Simulation summary

As measured, unstrained BN (F-43m) has a volume of 5.91 Å³/atom (diffraction). According to DFT-r2SCAN, w-boron nitride in P6_3mc (-1.5% strain applied along the [0001] axis) has a volume of 5.8 Å³/atom.
According to DFT (LDA), MnPBr in Pca2_1 (in the ferromagnetic phase) (remark: doubtful) has a volume of 17.9 Å³/atom.
According to DFT-PBE, SrMnO3 in P63/mmc has a volume of 12.8 Å³/atom.
At the PET-OMAD-S (machine-learned potential) level, InGa2Al3N6 in Cm (-0.5% uniaxial strain along [001]) shows a volume of 11.5 Å³/atom.
According to DFT-PBE, Ga2BAs3 in P3m1 (ε_biax = +2% in the (0001) plane) has a volume of 21.3 Å³/atom.
According to DFT-PBEsol, Li4SrSe2Cl2 in P4/mmm has a volume of 23.3 Å³/atom.
At the MACE-MPA-0 (machine-learned potential) level, ZrGeTiSiSe8 in I-4m2 (at 10 GPa) shows a volume of 22.9 Å³/atom.
As measured, unstrained Si2N2O (Cmc21) has a volume of 11.76 Å³/atom (diffraction). At the DFT (LDA) level, disilicon dinitride oxide (Si2N2O) in Cmc2_1 (ε_biax = -1% in the (001) plane) shows a volume of 11.5 Å³/atom.